Simulation summary

We ran r²SCAN on Pt2CdZn in Pmmm and found that its cell volume per atom is 15.7 Å3/atom. As measured, Pt2CdZn (P4/mmm) has a volume of 15.22 Å³/atom (diffraction).
When Na2RuONBr5 in Pmn21 (no spin) is calculated with r²SCAN+rVV10, the cell volume per atom is 25.6 Å3/atom.